Calculated properties

In experiments on unstrained La4Sb3 (I-43d), a = 9.63 Å. DFT (PBE) gives La$_4$Sb$_3$ in No. 220 (-2.4% uniaxial strain parallel to [111]) a lattice parameter a of 9.687 angstrom, a mass per unit volume of 6.734 g/cm3, a mean NN distance of 3.211 angstrom, a distance from antimony to the closest atom in its first coordination shell of 3.209 angstrom, a largest Sb–ligand distance in the first coordination shell of 3.530 angstrom and a mean strain normal to the load axis of 0.809 %.
PBE+U gives Ca2CoGe2O7 in P-421m a maximum spin magnetic moment on a single atom of 2.690 μ_B.
DFT (PBEsol) predicts that ordered Mg$_{0.5}$Zn$_{0.5}$O in No. 156 (remark: without LO-TO splitting) has a top zone-centre optical mode of 535 1/cm.
PBE+D3(BJ) predicts that InGaAlAs$_3$ in No. 156 (+1.5% uniaxial deformation along [11$\bar{2}$0], cell otherwise fixed) (remark: doubtful: the gap is so narrow that the bands may be crossed or inverted) has a calculated minimum direct band gap of 0.050 eV.
Measurements on unstrained LaAlO3 (Pm-3m) find a volume of 11.11 Å³/atom (diffraction). r2SCAN+D4 gives LaAlO$_3$ in No. 74 (under biaxial strain of +3.6% in the (001) plane) an average volume per atom of 11 Å3/atom.
In the lab, MnPt3 (Pm-3m) shows a saturation moment per atom of 1.03 μB (Cu3Au type, 77 K). WC predicts that Cu3Au-type MnPt$_3$ has a magnetization M of 1.0 μ_B/atom.
r2SCAN+rVV10 predicts that GeSb$_2$S$_4$ in No. 160 (1.5 GPa) (remark: without LO-TO splitting) has a top zone-centre optical mode of 302 1/cm.
PBE+D3(BJ) predicts that LiTi$_3$Se$_6$ in No. 164 (+2.4% (0001) biaxial strain, out-of-plane dimension fixed) has a D(E) averaged from about 0.2 eV below to about 0.2 eV above E$_F$ of 0.479 states/eV per atom, an E(ε) − E(0) of 10.37 meV atom⁻¹ and a mean in-plane stress (negative in compression) of 3.398 GPa.
Experimentally, Se0.5Te0.5 (alloy, P3121) has an optical gap of 0.75 eV (approximate, nominal composition, optical absorption). DFT (PBE) gives TeSe in C2 (C2 order with 100% unlike pairs) a calculated electronic band gap of 0.4 eV.
As measured, Mg (P63/mmc) has a shear modulus of 17 GPa (approximate engineering value) and a Poisson's ratio of 0.291 (293 K, isotropic aggregate). As measured, Mg (hexagonal, P63/mmc) has a Young's modulus of 45 GPa. DFT (LDA) predicts that Mg in No. 229 has a D(E) averaged from about 0.2 eV below to about 0.2 eV above E$_F$ of 0.415 states/eV per atom, a ΔE relative to R$\bar{3}$m of 25.95 meV atom⁻¹, a polycrystalline shear modulus in the Voigt-Reuss-Hill approximation of 12.72 GPa, an E$_{VRH}$ of 34.61 GPa and an isotropic Poisson ratio (VRH) of 0.361.
vdW-DF-C09 gives ScTe2Sb3Se in R3m (remark: doubtful) a D(E) averaged from about 0.2 eV below to about 0.2 eV above E$_F$ of 0.156 states/eV per atom.
As measured, TiFe2 (P63/mmc) has a bulk modulus of 193 GPa (powder, energy-dispersive XRD in diamond anvil cell). PET-OMat-S (machine-learned potential) gives TiFe$_2$ in No. 12 (remark: not the ground state) a bulk modulus of 143 GPa.
DFT (PBE) gives a sheet of InSbTe$_3$ (uniaxial Δa/a$_0$ = +1%, with a the shortest lattice vector) (remark: doubtful) an electron affinity of 4.6 eV.
vdW-DF2 predicts that TiTaSeTe$_3$ in No. 156 has an average volume per atom of 30 Å3/atom.
SevenNet-0 (machine-learned potential) predicts that Ca$_3$In$_2$As$_4$ in No. 58 has an average volume per atom of 26 Å3/atom.
MACE-MPA-0 (machine-learned potential) gives ScTaV$_2$Re$_2$ in No. 44 (under +2.25% shear between [001] and [010]) an E(ε) − E(0) of 1.790 meV atom⁻¹ and a shear stress τ of 1.558 GPa.